PBEsol run on PZT 50/50 (P4mm, no. 99) (remark: without LO-TO splitting) finished: highest Γ-point phonon frequency = 783 cm^-1
LDA run on tin monoxide, sheet finished: conduction band minimum below the vacuum level = 2.81 eV
LDA run on Al1 Co2 Mo1 (Cmmm, no. 65) finished: electronic density of states near the Fermi level (within about 0.2 eV) = 0.807 states/eV per atom, average Fermi velocity = 2.760 10⁵ m/s
PBE+D3(BJ) run on Ga1 In3 Se3 Te1 (P3m1, no. 156) (remark: doubtful: the gap is so narrow that the bands may be crossed or inverted) finished: computed band gap = 0.12 eV
SevenNet-0 (machine-learned potential) run on paraelectric LiNbO3 (R-3c), -4.5% biaxial strain in the (0001) plane finished: atomic volume = 10.6 Å3/atom; vs measured: unstrained LiNbO3 (R-3c): volume = 10.29 Å³/atom (diffraction)
PBEsol0 run on C1 O8 Si2 Sn1 (C2, no. 5) finished: computed band gap = 5.45 eV
PBE run on cubic antiperovskite Na3OI, +1.2% biaxial strain in the (001) plane finished: crystallographic density D_x = 3.252 g cm⁻³, average nearest-neighbor distance ⟨d_NN⟩ = 2.572 Å, shortest Na–neighbor distance in the first coordination shell = 2.352 Å, maximum first-shell Na–neighbour separation r_max = 2.398 Å, strain perpendicular to the (001) plane = -0.738 %
r²SCAN run on Cu1 Ta3 (Pm-3m, no. 221) finished: atomic volume = 16.6 Å3/atom
r²SCAN run on Ag1 Mn1 O3 Tl1 (Pnma, no. 62) finished: maximum atom-resolved spin moment = 2.940 μ_B
PET-MAD-S 1.6 (machine-learned potential) run on ordered Zr0.5Ti0.5O2 (Pmmm, no. 47), -1% uniaxial strain along [001] finished: ΔE vs. the undeformed cell = 1.436 meV per atom, longitudinal stress in uniaxial tension (+) or compression (−) = -3.943 GPa
PBE run on Ni3Ag3In2 (R3m), at 20 GPa finished: electronic density of states near the Fermi level (within about 0.2 eV) = 0.474 states/eV per atom
PET-MAD-S 1.6 (machine-learned potential) run on ordered CuS0.5Se0.5 (P3m1, no. 156) finished: C44 = 18.43 GPa
rigid-ion Morse (force field) run on Mn1 O3 Zr1 (R3c, no. 161), -1% biaxial strain in the (0001) plane finished: atomic volume = 12.2 Å3/atom
PBEsol run on ordered Ga0.5Al0.5As (P3m1, no. 156) finished: hole eff. mass (directional harmonic avg.) = 0.166 mₑ
PET-OMat-S (machine-learned potential) run on As1 Br1 Cd2 (P3m1, no. 156) finished: formation energy per atom = -0.39 eV per atom
LAK run on HfTi2NbN4 (P2/m), at 16 GPa finished: computed band gap = 0.00 eV